Simulation summary

Calculations on ZnRuSr2O6 (space group No. 12) with DFT (PBEsol) yield a formation energy of -1.96 eV/atom. Calculations on RuW6Ta (space group No. 123) with SevenNet-0 (machine-learned potential) (remark: without LO-TO splitting) yield a highest zone-center phonon frequency of 172 cm-1. Calculations on IrLa2Ba (space group No. 166) with r2SCAN meta-GGA yield a density of states within about 0.2 eV of the Fermi level of 0.876 states/eV per atom. With HSE06+D3(BJ), we obtain for C14H8S2 (space group P21/c) (remark: doubtful) a hole mass (harmonic mean over directions) of 5.173 m_e. With r2SCAN meta-GGA, we obtain for TiCo2NiSi5 (space group P3m1) a volume of 13.2 Å³/atom. Calculations on Pd6FeMn2 (space group No. 69) (sheared by +1.5% between the [100] and [010] axes) with MACE-MPA-0 (machine-learned potential) (remark: not the ground state) yield an energy relative to the unstrained cell of 0.887 meV/atom and a shear stress of 1.257 GPa. Calculations on In2PtPdLa2N2 (space group No. 11) with DFT (PBEsol) yield a volume of 19.1 Å³/atom. With DFT-LDA, we obtain for CuCo4Ta (space group No. 216) (remark: doubtful: it includes the strain energy of another functional's geometry) a formation energy of -0.13 eV/atom. With PBEsol+DMFT, we obtain for InCoZrMg (space group No. 216) a largest lasting moment of a d shell in the paramagnet of 0.051 μB and a largest instantaneous moment of a d shell of 1.338 μB. With vdW-DF-cx, we obtain for Ag8Ni (space group I4/mmm) a volume of 16.3 Å³/atom. Calculations on Zn4MgSSe4 (space group No. 160) with r2SCAN meta-GGA yield a hole mass (harmonic mean over directions) of 0.380 m_e. Calculations on GaAgSe2 (space group No. 115) with HSE06 hybrid DFT yield a volume of 25.0 Å³/atom. When GaAgSe2 (I-42d) is measured, the volume is 24.42 Å³/atom (diffraction). With SCAN, we obtain for Mn2GaLiO6 (space group No. 146) (FM ordering) (remark: doubtful: it includes the strain energy of another functional's geometry) a formation energy of -2.11 eV/atom. With EAM (force field), we obtain for Ni7Ag4 (space group C2/m) a bulk modulus of 123 GPa. With r2SCAN+SOC, we obtain for Al5W (space group No. 155) (under biaxial strain of -2% in the (10-10) plane) a volume of 14.7 Å³/atom. Calculations on Pt4Cr (space group No. 2) (under biaxial strain of -3.6% in the (100) plane) with PBEsol+SOC yield a net magnetic moment of 0.00 μB/atom.